Calculated properties

With DFT (PBE), we obtain for a cubic InN(110) slab (t_film = 10.6 Å) an IP of 5.19 eV. With DFT (r2SCAN), we obtain for WMo3 in C2/m, No. 12 a DOS within ~0.2 eV of E_F of 0.505 states/eV per atom. With WC, we obtain for GeCrTe3 in R-3, No. 148 a net magnetic moment μ of 0.60 μ_B/atom. Measurements on it find a saturation moment per atom of 0.6 μB (layered van der Waals honeycomb, single crystal, 2 K, isothermal magnetization). With DFT (r2SCAN), we obtain for a m-Li2ZrO3(010) slab (t_film = 9.1 Å) an IP of 5.69 eV.